{"formula": "CoFe", "sg": "Cmmm", "xc": "EAM (force field)", "cell volume per atom [Å³ per atom]": 11.4, "measured": "CoFe (Pm-3m): volume = 11.66 Å³/atom (diffraction)"}
{"formula": "YInSSe₂", "sg": "R3m, rhombohedral", "xc": "PBE+D3(BJ)", "cell volume per atom [Å³ per atom]": 25.5}
{"formula": "SnGeO4", "sg": "P21/m", "xc": "PBEsol", "cell volume per atom [Å³ per atom]": 12.2}
{"formula": "ZnSnS₃", "sg": "R3c, rhombohedral", "xc": "PET-MAD-S 1.6+D3(BJ) (machine-learned potential)", "cell volume per atom [Å³ per atom]": 19.8}